Simulation summary

According to rev-vdW-DF2, alpha-SnS has a formation energy of -0.54 eV per atom. Experimentally, it has a formation enthalpy of -100 kJ/mol (298 K). According to HSE06, spinel CdIn₂S₄ has a calculated band gap of 2.21 eV. Experimentally, CdIn2S4 (Fd-3m) has a band gap of 2.3 eV (thiospinel, powder, UV-vis/NIR diffuse reflectance).